Computed values

Crystal & Space group & experiment & Functional & V/N [Å³ per atom] \\
\hline
hafnium pentatelluride (HfTe5) & No. 11 & HfTe5 (Cmcm): volume = 32.95 Å³/atom (diffraction) & vdW-DF3-opt2 & 36.4 \\
CuGaTeS & No. 9 & - & r2SCAN & 22.6 \\
TaFeRuIn & F-43m & - & r2SCAN+rVV10 & 15.3 \\
KLiO2 & No. 129 & - & r2SCAN & 12.8 \\
AlGe & Pmma & - & r2SCAN & 19.8 \\
KFeAlH6 & No. 12 & - & r2SCAN+rVV10 & 11.7 \\
Na8(NO3)6(O2) & No. 148 & - & r2SCAN+rVV10 & 13.5 \\
neodymium diantimonide (NdSb2) & No. 64 & - & r2SCAN+rVV10 & 29.3 \\
MgFeSi(PO4)3 & No. 161 & - & r2SCAN+U & 11.2 \\
WBSe3 & No. 164 & - & HSE06+D3 & 17.5 \\
YbMg8V3O12 & P-3m1 & - & r2SCAN+U & 9.8 \\
MnVF4 & No. 10 & - & r2SCAN+U & 13.1 \\
V5Mn7Fe4 & No. 215 & - & r2SCAN & 13.4 \\
LaNb11WO29 & Cm & - & r2SCAN & 13.8 \\
Ba5Nb4O15 & No. 164 & volume = 14.28 Å³/atom (298 K, diffraction) & HSE06 & 14.3 \\
pyrite-type copper ditelluride & - & - & rev-vdW-DF2 & 24.1 \\
Mg2TiWN4 & No. 119 & - & r2SCAN & 9.6 \\
scandium oxysulfide (Sc2O2S) & No. 194 & volume = 13.43 Å³/atom (diffraction) & r2SCAN & 13.6 \\
V4P3S & Pmm2 & - & r2SCAN & 14.2 \\
YZnAsO & No. 166 & - & r2SCAN+rVV10 & 17.2 \\
NaAlSn3 & No. 62 & - & HSE06+D3 & 27.1 \\
MgMo2O4 & No. 227 & - & r2SCANh & 11.7 \\
LuBiO4 & Cmmm & - & r2SCAN & 13.9 \\
SnGe2Te3 & No. 8 & - & r2SCAN+rVV10 & 28.7 \\
KNaMg2F6 & Fm-3m & - & r2SCAN+rVV10 & 12.1 \\
CaZnF4 & I41/a & volume = 13.00 Å³/atom (diffraction) & r2SCAN & 12.7 \\
CaAl2GeO6 & P21/c & - & r2SCAN & 11.0 \\
CoNi3 & No. 194 & - & r2SCAN & 10.6 \\
NaPd3H4 & Pbam & - & r2SCAN & 9.7 \\
Hg2SbOF6 & No. 227 & - & r2SCAN+rVV10 & 14.5 \\
Mg2AsI6Br & P-3 & - & HSE06 & 44.4 \\
NaBiTi2O2F8 & P1 & - & r2SCANh & 14.3 \\